ordered W0.5Mo0.5Se0.5Te1.5 (No. 6), +2% biaxial strain in the (001) plane by PBE+D3(BJ) => longest distance from Mo to its first shell of neighbours 3.025 Å, strain normal to the (001) plane -2.150 %
GdHfF7 (No. 4) by PBE+U => largest spin moment on one atom 6.830 μB
InGa2AlO6 (Cm), +2% uniaxial strain along [001], other dimensions held by GGA-PBE => hole mass (harmonic mean over directions) 3.123 m_e, energy relative to the unstrained cell 3.786 meV/atom, uniaxial stress, positive in tension 5.615 GPa
ordered ZnS0.2Se0.6Te0.2 (No. 44), +1.6% biaxial strain in the (001) plane, other dimensions held by GGA-PBE (remark: without LO-TO splitting) => highest zone-center phonon 265 cm-1
TaSbV2O10 (No. 6) by GGA-PBE (remark: doubtful) => electron effective mass 3.26 m_e
VLiI2F (No. 10) by MACE-MPA-0 (machine-learned potential) => highest zone-centre vibration of the computed cell 386.9 cm⁻¹
Au9Ag2CuIn3 (P3m1), at 8 GPa by GGA-PBE => change in volume -6.987 %
HfO2 (P42/nmc), +3% shear strain between [100] and [001] by PET-OMAD-S (machine-learned potential) => energy relative to the unstrained cell 0.828 meV/atom, shear stress 0.795 GPa
Ge2SbScS5 (No. 156) by vdW-DF-C09 => theoretical smallest direct gap 0.782 eV
SrHf7 (Pmm2) by GGA-PBE => density of states within about 0.2 eV of the Fermi level 0.878 states/eV per atom, shear modulus (Hill average) 45.72 GPa, Young's modulus (Hill average) 115.4 GPa
Ga6P5As (No. 115), +1% uniaxial strain along [100] by GLLB-SC => hole mass (harmonic mean over directions) 0.225 m_e
CuSe (P4/nmm), +1.6% uniaxial strain along [110], other dimensions held by r2SCAN+rVV10 => lowest optical phonon at the zone centre (negative if imaginary) 100.2 cm⁻¹
rock-salt SiC (Fm-3m), +3% biaxial strain in the (001) plane, other dimensions held by GGA-PBEsol => density of states within about 0.2 eV of the Fermi level 0.182 states/eV per atom, mean Fermi velocity 5.289 10⁵ m/s, energy relative to the unstrained cell 24.47 meV/atom, mean in-plane stress, positive in tension 15.03 GPa
ScCu2AlO4 (P-3m1) by LDA+U => volume 11.0 Å³/atom
PbGeSe2Te, atomically thin sheet, on the lattice of PbSnSe2Te by LDA (VWN) (remark: doubtful: the average over energy may be far from the value at the Fermi level itself, and can even change the other way) => density of states within about 0.2 eV of the Fermi level 0.683 states/eV per atom
beryllium sulfate (No. 216) by GGA-PBE (remark: without LO-TO splitting) => highest zone-center phonon 1157 cm-1
tetragonal ZrOS (P4/nmm), +0.75% biaxial strain in the (001) plane by GGA-PBE (remark: doubtful) => static dielectric constant 23.9
Sr2HfSnO6 (No. 87), -1% uniaxial strain along [110] by SevenNet-0+D3(BJ) (machine-learned potential) => volume 13.5 Å³/atom
α-titanium monoxide (No. 12) by GGA-PBEsol => formation energy -2.68 eV/atom [expt.: formation enthalpy = -542.6 kJ/mol (298 K, Kubaschewski thermochemical tables)]
rock-salt LiCl (Fm-3m), -2% biaxial strain in the (001) plane by GW (G₀W₀@PBE) => theoretical smallest direct gap 9.182 eV [expt.: unstrained LiCl (NaCl structure, Fm-3m): band gap = 9.5 eV (approximate value)]
ordered HgS0.5Se0.5 (No. 156) by PET-OMat-S (machine-learned potential) => bulk modulus 45 GPa
CuSbF4 (No. 65) by LAK => theoretical band gap 0.00 eV
cubic double perovskite strontium nickel molybdate by HSEsol => theoretical band gap 2.85 eV [expt.: Sr2NiMoO6 (I4/m): band gap = 2.1 eV (nanostructure, optical absorption)]
niobium diselenide, atomically thin sheet by LDA => formation energy -0.83 eV/atom
cadmium pyrotantalate (No. 227) by GGA-PBE => volume 13.2 Å³/atom [expt.: volume = 12.71 Å³/atom (diffraction)]
NbWSe3Te (No. 156), -2% biaxial strain in the (0001) plane by rev-vdW-DF2 => theoretical band gap 0.00 eV
CoAgAl2 (No. 123) by GGA-PBEsol => elastic constant C12 79.77 GPa, elastic constant C13 115.4 GPa, elastic constant C33 152.8 GPa, elastic constant C44 78.21 GPa, largest spin moment on one atom 0.503 μB, Poisson's ratio (Hill average) 0.299
SrMg (No. 221) by LDA (VWN) => density of states within about 0.2 eV of the Fermi level 0.861 states/eV per atom, mean Fermi velocity 4.639 10⁵ m/s
BiScSeTe2, atomically thin sheet by r²SCAN => theoretical smallest direct gap 0.962 eV
AlCu (R-3m), -3% biaxial strain in the (0001) plane, other dimensions held by GGA-PBE => density of states within about 0.2 eV of the Fermi level 0.317 states/eV per atom, mean Fermi velocity 8.573 10⁵ m/s
ordered Ba3Si0.5Ge0.5O5 (No. 121), -0.5% biaxial strain in the (110) plane by GGA-PBEsol => electron effective mass 0.50 m_e
TlYS2 (No. 166), on the lattice of TlBiS2 by r²SCAN => theoretical band gap 1.87 eV